First-principles data

Within MACE-MPA-0 (machine-learned potential), CrZn4 (I4/m) is found to have an atomic volume of 14.8 A^3/atom. HgZn2CdS4 (Pm) was studied in vdW-DF3-opt1, where its atomic volume equals 22.2 A^3/atom. Within r2SCAN, Ba4Zn2Bi3Sb (Cm) is found to have an atomic volume of 38.1 A^3/atom. Within r2SCAN, Ru2Al3 (I4/mmm) is found to have an atomic volume of 13.5 A^3/atom. Within PET-OMat-S (machine-learned potential), Pt2Ag (P2/m) is found to have an atomic volume of 16.2 A^3/atom. Within MACE-MPA-0 (machine-learned potential), Nb6ZrV2Cr3 (Cmmm) is found to have an atomic volume of 16.1 A^3/atom. Within SevenNet-l3i5 (machine-learned potential), SnGeTe2 (Cm) is found to have an atomic volume of 30.9 A^3/atom. Within MACE-MPA-0 (machine-learned potential), Rb2TiF5 (Immm) is found to have an atomic volume of 19.4 A^3/atom. Within PBEsol, Cr2Rh5 (C2/c) is found to have an atomic volume of 12.9 A^3/atom. RuBC (Amm2) was studied in MACE-MPA-0 (machine-learned potential), where its atomic volume equals 9.2 A^3/atom. Within MACE-MPA-0 (machine-learned potential), CuIn6Sb2 (P-62m) is found to have an atomic volume of 26.3 A^3/atom. Within HISS, AgCu2AsSe4 (Fmm2) is found to have an atomic volume of 22.8 A^3/atom. Cd6SSe5 (Cmmm) was studied in PBEsol, where its atomic volume equals 21.9 A^3/atom. MgCdZnTe3 (Imm2) was studied in HSE06, where its atomic volume equals 32.6 A^3/atom. Au3Cu (Pmmm) was studied in PET-MAD-S 1.6 (machine-learned potential), where its atomic volume equals 16.2 A^3/atom. Experimentally, Au3Cu (Pm-3m) has a volume of 15.58 Å³/atom (diffraction). Zr2TiNbN4 (P-6m2) was studied in r2SCAN, where its atomic volume equals 11.0 A^3/atom. Within PBEsol, TaTi2NbAl4 (I4/mmm) is found to have an atomic volume of 16.1 A^3/atom. MgAg3 (P6_3/mmc) was studied in EAM (force field), where its atomic volume equals 18.3 A^3/atom. As measured, MgAg3 (Pm-3m) has a volume of 17.34 Å³/atom (diffraction). Within r2SCAN, Ag4MoWO8 (F-43m) is found to have an atomic volume of 14.5 A^3/atom. Sc3Pt2Sn3 (P-62m) was studied in PBEsol, where its atomic volume equals 19.9 A^3/atom. Ga5InSb4As2 (P1) was studied in PBEsol, where its atomic volume equals 27.4 A^3/atom. K2HfTiS4 (P2/m) was studied in PET-MAD-S 1.6 (machine-learned potential), where its atomic volume equals 21.3 A^3/atom. scheelite-type ScVO4 (I4_1/a) was studied in r2SCAN, where its atomic volume equals 10.4 A^3/atom. In the lab, ScVO4 (I41/amd) shows a volume of 11.79 Å³/atom (296 K, diffraction). CrFe5Ni6 (C2/m) was studied in MEAM (force field), where its atomic volume equals 11.5 A^3/atom. LiBaSb (P4/nmm) was studied in SevenNet-0 (machine-learned potential), where its atomic volume equals 31.1 A^3/atom. Experimentally, LiBaSb (P63/mmc) has a volume of 31.22 Å³/atom (293 K, diffraction). Within r2SCAN, Ti2ZnN (Cmcm) is found to have an atomic volume of 12.6 A^3/atom. CoNi3Ag2Al6 (I4mm) was studied in PBEsol, where its atomic volume equals 13.0 A^3/atom. Within MACE-MPA-0 (machine-learned potential), Pd2B (Pnnm) is found to have an atomic volume of 13.1 A^3/atom. As measured, it has a volume of 12.47 Å³/atom (diffraction). Within r2SCAN, TiMoSn (I4/mmm) is found to have an atomic volume of 19.0 A^3/atom. FeTeS (P2/m) was studied in mBEEF, where its atomic volume equals 17.6 A^3/atom. Within PET-OMat-S (machine-learned potential), Cd4ZnS4Te (I-4m2) is found to have an atomic volume of 26.7 A^3/atom. Within vdW-DF-cx, LaCuIn3 (Fmm2) is found to have an atomic volume of 23.6 A^3/atom.